Q: What does PBEsol give for HgMg5Se4Te2 [P3m1]?
A: The electron effective mass is 0.11 m_e.

Q: What does HSE06 give for rhombohedral BaBi₂HfO₆ [R3] (+2.25% shear strain between [0001] and [1-100]) (remark: doubtful)?
A: The electron effective mass is 0.99 m_e.

Q: What does rev-vdW-DF2 give for orthorhombic PbS [Cmcm] (at 4 GPa)?
A: The electron effective mass is 0.15 m_e.
Experiment gives PbS (halite, Fm-3m) at ambient pressure an electron mass of 0.16 m_e (density-of-states).

Task: estimate the HSE06 result for cubic Ag₃SO₄F [P4̄3m] (-3.6% biaxial strain in the (001) plane, other dimensions held).
Answer: electron effective mass 0.45 m_e

Task: estimate the HSE06 result for hexagonal SrHOF [P6₃mc] (+4.5% shear strain between [1-100] and [11-20]).
Answer: electron effective mass 0.50 m_e

Q: What does GLLB-SC give for monoclinic Ga₂S₃ [Cm] (-0.8% uniaxial strain along [001])?
A: The electron effective mass is 0.38 m_e.

Task: estimate the r2SCAN result for In2Al3AsP4 [R3m] (+1.6% biaxial strain in the (0001) plane, other dimensions held).
Answer: electron effective mass 0.37 m_e

Task: estimate the mBEEF result for rhombohedral BiSbSe₂Te [R3̄m].
Answer: electron effective mass 0.15 m_e

Task: estimate the GFN1-xTB (tight binding) result for MoSe2 [P-6m2] (at 0.5 GPa) (remark: doubtful: it relaxed to a cell whose proportions differ from the given one's by over 8%).
Answer: electron effective mass 1.11 m_e
In the lab, MoSe2 (1H monolayer, P63/mmc) shows an electron mass of 0.8 m_e (monolayer, temperature dependence of Shubnikov-de Haas oscillation amplitude).

Task: estimate the LDA result for alpha-AgGaO2 [R-3m] (+1.6% uniaxial strain along [0001]).
Answer: electron effective mass 0.34 m_e

Q: What does rev-vdW-DF2 give for trigonal ZrSnPtS₆ [P3m1]?
A: The electron effective mass is 0.54 m_e.

Q: What does r2SCAN give for trigonal CaTiSeO₆ [P312]?
A: The electron effective mass is 0.74 m_e.

Task: estimate the rVV10 result for monoclinic C₂H₈IN [C2/m] (at 4.5 GPa).
Answer: electron effective mass 0.63 m_e

Q: What does r2SCAN give for tetragonal Rb₂TiClBr₅ [I4mm] (remark: doubtful)?
A: The electron effective mass is 2.10 m_e.

Task: estimate the HSE06+D3 result for SO2 [Aea2] (at 0.5 GPa).
Answer: electron effective mass 2.48 m_e

Task: estimate the PBEsol result for GaAl4N5 [I4/m] (-4.5% uniaxial strain along [100], other dimensions held).
Answer: electron effective mass 0.41 m_e